Task: estimate the DFT-r2SCAN result for Ni2CuAl (Pmmm).
Answer: density 7.657 g/cm3, avg. NN distance r$_{NN}$ 2.460 angstrom, cell parameter a 2.710 angstrom, cell parameter along the b axis 3.140 angstrom, c lattice constant 5.298 angstrom and average Ni-site bond length (12 nearest neighbors) 2.534 angstrom

Q: What does PET-OMAD-S (machine-learned potential) give for K$_{2}$NbSbO$_{6}$ (Fm$\bar{3}$m)?
A: The longitudinal sound speed in the polycrystalline material is 7.838 km/s, the transverse wave speed c$_{T}$ in a polycrystalline solid is 4.656 km/s and the Debye temperature from elastic constants is 658.8 K.

Q: What does DFT-PBEsol give for ordered Rb$_{2}$NaAs$_{0.5}$P$_{0.5}$ (P$\bar{6}$m2)?
A: The ΔE$_{f}$ is -0.3 eV/atom.

Q: What does rVV10 give for ZrSHCl (R3m) (uniaxial strain ∥ [1$\bar{1}$00]: -2.4%) (remark: without LO-TO splitting)?
A: The top zone-centre optical mode is 1380 1/cm.

Task: estimate the DFT-r2SCAN result for CrAl$_{4}$ (Im$\bar{3}$m).
Answer: V/N 18 Å³/atom

Experiment gives CuAgZnSnS4 (I-4) a band gap of 1.57 eV (film, reflectance).
Task: estimate the DFT-HSE06 result for CuAgZnSnS$_{4}$ (I$\bar{4}$).
Answer: calculated bandgap energy 1.4 eV

Task: estimate the DFT-PBEsol result for Zr$_{4}$Si$_{2}$CN (P$\bar{3}$m1) (with the lattice vectors of Ti$_{4}$Si$_{2}$CN).
Answer: DOS near E$_{F}$ (about ±0.2 eV) 0.305 states/eV per atom

Q: What does DFT-HSE06 give for BaSn2O3 (C2/c) (+2.25% shear strain between [001] and [010])?
A: The calculated bandgap energy is 1.7 eV.